Within WC, TiZrBa2O6 (No. 225) (+1.5% uniaxial strain along [111], other dimensions held) is found to have a calculated bandgap of 2.3 eV. As measured, unstrained TiZrBa2O6 (alloy, Pm-3m) has a band gap of 3.3 eV (diffuse reflectance).
NdKSe2 (No. 166) was studied in DFT-r2SCAN, where its calculated bandgap equals 1.1 eV.
Al6P3As2Sb (No. 25) was studied in optB88-vdW, where its calculated bandgap equals 0.9 eV.
CsHSe (No. 11) was studied in rSCAN, where its calculated bandgap equals 3.1 eV.
beta-HgS (F-43m) (+0.5% uniaxial strain along [001]) was studied in DFT-PBEsol, where its calculated bandgap equals 0.0 eV. Experiment gives HgS (F-43m) an optical gap of 0.54 eV (film, absorption edge from transmission and reflection).
AuNiSr4 (No. 123) was studied in DFT-r2SCAN, where its calculated bandgap equals 0.0 eV.
Ag2BrI3 (No. 6) was studied in v2-sregTM, where its calculated bandgap equals 0.0 eV.
Na2ClBr (No. 123) was studied in r2SCANh, where its calculated bandgap equals 6.1 eV.
Within r2SCAN+D3(BJ), GeO2 (No. 72) (at 6 GPa) is found to have a calculated bandgap of 3.3 eV. As measured, GeO2 (rutile, P42/mnm) at ambient pressure has a band gap of 4.68 eV (10 K, optical absorption).
AgCuLa2Mg2P4 (No. 8) was studied in WC, where its calculated bandgap equals 0.5 eV.
Within DFT-HSE06, PtCoO2 (R-3m) (+1.5% biaxial strain in the (10-10) plane) is found to have a calculated bandgap of 0.0 eV. Experimentally, unstrained PtCoO2 (delafossite 3R, R-3m) has a band gap of 0 eV (metallic, no gap).
CSn3 (No. 156) was studied in DFT-HSE06, where its calculated bandgap equals 0.0 eV.
Cd3Ca2Se4Te (No. 8) was studied in DFT-HSE06, where its calculated bandgap equals 1.4 eV.
Within DFT-r2SCAN, Zr6BSi2 (P-62m) (on the lattice of Ti6BSi2) is found to have a calculated bandgap of 0.0 eV.
Cd5S2Se2Te (No. 160) was studied in DFT-HSE06, where its calculated bandgap equals 0.0 eV.
In2AlGaSb4 (No. 8) was studied in HISS+SOC, where its calculated bandgap equals 0.8 eV.
SnZnCdSe4 (No. 82) (+1% biaxial strain in the (001) plane) was studied in HSEsol, where its calculated bandgap equals 1.7 eV.
Within DFT-HSE06, VLaO4 (No. 88) is found to have a calculated bandgap of 4.7 eV. Experiment gives VLaO4 (monoclinic monazite, P21/c) a band gap of 3.5 eV (powder).
Within DFT-HSE06, RhNa2CsCl6 (No. 148) is found to have a calculated bandgap of 3.7 eV.
Ca5B3O9F (Cm) (at 2 GPa) was studied in DFT-HSE06, where its calculated bandgap equals 6.2 eV.
Sn3Ba4GeO12 (No. 1) was studied in DFT-HSE06, where its calculated bandgap equals 4.1 eV.
Within DFT-HSE06, Na2GeTeO6 (R-3) is found to have a calculated bandgap of 2.6 eV.
Mo3TiSi2C6 (No. 156) (-1.5% uniaxial strain along [0001]) was studied in HISS+SOC, where its calculated bandgap equals 0.0 eV.
Ti2B (No. 160) was studied in HSE12s, where its calculated bandgap equals 0.0 eV.